Simulation summary

When monoclinic silver orthovanadate is calculated with DFT-r2SCAN, the cell volume per atom is 14 Å^3/atom. In the lab, Ag3VO4 (C2/c) shows a volume of 14.55 Å³/atom (153 K, diffraction).
When gray As [R-3m] is calculated with revPBE+D3, the cell volume per atom is 20 Å^3/atom. When it is measured, the volume is 21.52 Å³/atom (299 K, diffraction).
We ran optB86b-vdW on ilmenite NaBiO3 [R-3] and found that its cell length a is 5.636 Å and its c-axis lattice parameter is 15.918 Å. In the lab, it shows a = 5.56, c = 16.02 Å (diffraction).
When B1 rubidium chloride is calculated with PBE+D3, the G_iso is 8.16 GPa, the Young's modulus of a randomly oriented polycrystal is 21.0 GPa, the Poisson's ratio (polycrystalline average) is 0.286, the elastic constant C11 is 39.7 GPa, the elastic constant C12 is 4.6 GPa and the elastic constant C13 is 4.6 GPa. Measurements on it find a shear modulus of 7.63 GPa, a Young's modulus of 19.73 GPa (NaCl structure, polycrystal, 298 K, Voigt-Reuss-Hill average of single-crystal constants, from single-crystal elastic constants), a Poisson's ratio of 0.29 (cubic, polycrystal, 293 K), a C11 of 36.34 GPa (NaCl structure, single crystal, 298 K, adiabatic, ultrasonic) and a C12 of 6.3 GPa (rocksalt).
When In2BaO4 [P21/c] is calculated with LAK, the cell volume per atom is 15 Å^3/atom. As measured, it has a volume of 14.68 Å³/atom (diffraction).
When thio-LISICON Li4GeS4 is calculated with HSE06+D3, the calculated band gap is 3.6 eV. Measurements on it find a band gap of 4.13 eV (orthorhombic).
We ran LAK on Ce3Ga3Ge2O10S3 [P-62c] and found that its cell length a is 10.221 Å and its c-axis lattice parameter is 7.489 Å.
When A15 SnV3 is calculated with optB86b-vdW, the calculated band gap is 0.0 eV. In experiments on SnV3 (Pm-3n), the band gap is 0 eV (A15, a metal, no gap).